PBE+D3 predicts that rutile FeF2 (P42/mnm) (remark: D3 may have made this false) has an a-axis length of 4.686 angstrom and a cell parameter along the c axis of 3.345 angstrom. Experimentally, it has a = 4.67, c = 3.3 Å (rutile type). r2SCAN+D4 predicts that β-gallium(III) selenide has a theoretical bandgap energy of 1.66 eV. As measured, it has a band gap of 1.98 eV (β, 300 K, indirect, optical absorption). vdW-DF3-opt2 gives cotunnite (PbCl2) (Pnma) an a-axis length of 7.569 angstrom, a unit-cell parameter b of 4.521 angstrom and a cell parameter along the c axis of 9.083 angstrom. In experiments on it, a = 7.608, b = 4.525, c = 9.03 Å (on the paper's own axes). vdW-DF3-opt2 gives Tl2TeBr6 (P4/mnc) a theoretical smallest valence-to-conduction band separation at the same k-point of 2.13 eV. Experimentally, it has an optical gap of 2.06 eV (optical). PBE+D3 predicts that Tl$_2$Hg$_3$Te$_4$ (C2/c) has a theoretical bandgap energy of 0.46 eV. Experimentally, Tl2Hg3Te4 (C2/c) has an optical gap of 0.9 eV (at an unstated temperature). RPBE gives pyrite-type silicon diphosphide a V/N of 16.1 Å³ per atom. As measured, it has a volume of 15.36 Å³/atom (diffraction). rVV10 gives bismuthinite (Bi2S3) (Pnma) a theoretical bandgap energy of 1.20 eV. Experimentally, Bi2S3 (Pnma) has a band gap of 1.3 eV (orthorhombic). DFT (PBE) gives K2Mg(CO3)2 (R-3m) a theoretical smallest valence-to-conduction band separation at the same k-point of 4.12 eV. vdW-DF2 predicts that chalcopyrite copper aluminum disulfide has an a-axis length of 5.486 angstrom and a cell parameter along the c axis of 10.706 angstrom. In the lab, it shows a = 5.323 Å. r2SCAN+D4 predicts that SnGeS$_3$ (P2$_1$/c) has an a-axis length of 7.329 angstrom, a unit-cell parameter b of 10.592 angstrom, a cell parameter along the c axis of 6.826 angstrom and an angle between the a and c axes of 106.09 °. In the lab, it shows b = 10.22, c = 6.873 Å (on the paper's own axes). HSE06 hybrid DFT gives orthorhombic lanthanum indate (Pnma) an E$_f$ of -2.60 eV atom⁻¹. vdW-DF-cx predicts that ammonium chloride phase III has a V/N of 9.2 Å³ per atom. vdW-DF3-opt2 predicts that Rb$_3$Sb$_2$Br$_9$ (P$\bar{3}$m1) has a V/N of 35.4 Å³ per atom. Experimentally, it has a volume of 37.89 Å³/atom (diffraction). r2SCAN meta-GGA gives zinc selenite (Pbca) an a-axis length of 6.222 angstrom, a unit-cell parameter b of 11.983 angstrom and a cell parameter along the c axis of 7.246 angstrom. When it is measured, a = 6.225, b = 11.976, c = 7.188 Å (diffraction, on the paper's own axes). vdW-DF3-opt2 gives L21 Pd$_2$TiIn an a-axis length of 6.400 angstrom. In experiments on it, a = 6.365 Å. PBE+D3 gives wolframite-type manganese tungstate (remark: D3 may have made this false) a Mn spin moment of 3.90 Bohr magnetons. In experiments on it, the ordered moment is 4.42 μB (for Mn). vdW-DF3-opt2 gives gamma-CsPbI3 (Pnma) (remark: it relaxed far from the starting structure) an E$_f$ of -1.02 eV atom⁻¹. Experimentally, it has a formation enthalpy of -1.117 eV/atom (solution calorimetry in DMSO). DD-r2SCANH with spin-orbit coupling predicts that Hg3Se2Br2 (C2/m) (on the r2SCAN+rVV10 structure) has a theoretical bandgap energy of 2.71 eV. In the lab, it shows a band gap of 2.22 eV (direct). B3LYP predicts that B1 silver fluoride has an E$_f$ of -1.20 eV atom⁻¹. Measurements on AgF (Fm-3m) find a formation enthalpy of -48.5 kcal/mol, or -1.05 eV/atom (NaCl type, 298 K). revPBE gives dwornikite (NiSO$_4$·H$_2$O) an E$_f$ of -0.98 eV atom⁻¹. r2SCAN meta-GGA predicts that LiGdF4 (I41/a) has a Gd spin moment of 6.87 Bohr magnetons. optB86b-vdW predicts that α-CsCl (Pm-3m) has a P-wave velocity of 2.96 km/s, a transverse speed of sound of 1.72 km/s and a Debye temperature θ$_D$ of 175 K. Experimentally, it has a longitudinal speed of sound of 2.82 km/s (CsCl type, 286 K, Hill average from single-crystal constants, ultrasonic pulse), a transverse speed of sound of 1.585 km/s (CsCl structure, polycrystal, derived from elastic constants and density, VRH average) and a Debye temperature of 174 K (CsCl type, calorimetric). DFT (PBEsol) predicts that Co$_3$Al$_2$Si$_3$O$_{12}$ (Ia$\bar{3}$d) has a bulk modulus K of 180 GPa. revPBE predicts that Na$_2$In$_2$SiS$_6$ (Cc) has a V/N of 27.5 Å³ per atom. Measurements on it find a volume of 24.43 Å³/atom (293 K, diffraction).